DFT results

calcium titanate-type magnesium aluminum oxide by r²SCAN -> unit-cell edge length a 2.775 Å, unit-cell parameter b 9.170 Å, c lattice constant 9.372 Å, density ρ 3.962 g/cm³, average distance from each atom to its closest neighbor 1.899 Å; vs measured: a = 2.798, b = 9.253, c = 9.446 Å (single crystal, single-crystal X-ray diffraction, on the paper's own axes); MgAl2O4 (spinel, Fd-3m): density = 3.55 g/cm³ (specific gravity of mineral)
Co1 La2 Ni1 Rh2 (space group C2/m) by GGA-PBEsol -> cell volume per atom 16.8 Å3/atom
Al2 Co1 Ti2 (space group I4mm) by HSE06 -> cell volume per atom 14.3 Å3/atom
Hg5S3Te2 (space group I-4m2) by MACE-MPA-0 (machine-learned potential) (remark: without LO-TO splitting) -> top zone-centre optical mode 221 cm⁻¹